DFT results

Compound	Symmetry	Functional	Calculated smallest direct gap [eV]	lab value
wurtzite cadmium telluride	P63mc	DFT (PBEsol)	0.684	CdTe (P63mc): band gap 1.47 eV (film, UV-Vis absorption)